Simulation summary

According to hybrid DFT (HSE06), Na₂Hg₂CaBi₂ in R3̄m (-2% biaxial strain parallel to (0001)) has a calculated bandgap of 0.00 eV.

According to DFT (PBEsol), Ga₅AlP₂As₄ in Pmm2 has a lowest Γ-point phonon frequency excluding acoustic modes (imaginary reported as negative) of 56.00 1/cm.

At the DFT (r2SCAN) level, ZnSnSe₃ in R3̄ shows a ΔH_f of -0.50 eV per atom.

According to GLLB-SC, Br₃F in Cmc2₁ (pressure: 2 GPa) has a harmonic mean of the directional hole effective masses of 2.193 m₀.

At the optB88-vdW level, Sc₃HfN₄ in Cmmm (-2% uniaxial deformation along [001]) shows an average DOS within approximately ±0.2 eV of the Fermi level of 0.145 states/eV per atom.

At the SOGGA level, MoMnSe4 in C2/m shows an average DOS within approximately ±0.2 eV of the Fermi level of 0.647 states/eV per atom, a spin polarisation in the vicinity of the Fermi level of 8.61 % and a max. atomic spin moment m_s of 2.539 μB.

At the PET-OMat-S (machine-learned potential) level, YbAu₂ in Fd3̄m (remark: without LO-TO splitting) shows a highest Γ-point phonon frequency of 203 1/cm.

At the DFT (PBEsol) level, dimanganese trisulfide in R3̄c (-1% biaxial strain parallel to (0001)) shows a relative change in the (0001) interplanar spacing of 1.036 %.

According to hybrid DFT (HSE06), cubic SrTiO3 in Pm-3m (+1.5% shear strain between [001] and [110]) has a calculated direct gap E_g,dir of 3.634 eV, a harmonic mean of the directional hole effective masses of 1.100 m₀, a median of the optical transition energies of 8.625 eV, a strain energy per atom of 1.040 meV/atom and a τ of 1.897 GPa. Experimentally, unstrained SrTiO3 (perovskite, Pm-3m) has a smallest direct gap of 3.75 eV (ellipsometry).

According to HSE06+BSE, Pb3Cl2Br4 in P-3m1 has a spectral reflectance at 589 nm of 17.68 % and a n at 589 nm of 2.451.

According to r2SCAN+rVV10, Ca2CrO3Cl in P4/nmm has a total magnetic moment per atom of 0.43 μ_B/atom.

According to r2SCAN+rVV10, HfSSe in P6₃mc (+1.5% uniaxial deformation along [11̄00]) has a c-axis lattice parameter of 12.18 Å, a mass density of 6.623 g/cm^3, an average distance from each atom to its closest neighbor of 2.581 Å, a minimum first-shell coordination distance d_min of Se of 2.666 Å, a first-shell Se bond distance (max.) of 2.682 Å and a mean transverse normal strain of -0.290 %.

At the PET-MAD-S 1.6 (machine-learned potential) level, Ti₂GeAs₃ in P4̄m2 shows a Voigt–Reuss–Hill shear modulus of 61.64 GPa, a VRH-averaged elastic modulus E of 154.3 GPa, an elastic stiffness constant C11 of 171.9 GPa, an elastic stiffness constant C12 of 86.24 GPa, an elastic stiffness constant C13 of 52.45 GPa and an elastic stiffness constant C33 of 204.5 GPa.

According to MS2, AuAlSnSe₄ in I4̄ has a V/N of 26.5 Å³ per atom.

At the r2SCAN+rVV10 level, SnPb₇Se₄Te₄ in Pm shows a ΔH_f of -0.55 eV per atom.

At the MACE-MPA-0+D3(BJ) (machine-learned potential) level, GaAs₅Se₆Te₃ in P3m1 (+1.5% biaxial strain parallel to (0001)) shows a V/N of 24.1 Å³ per atom.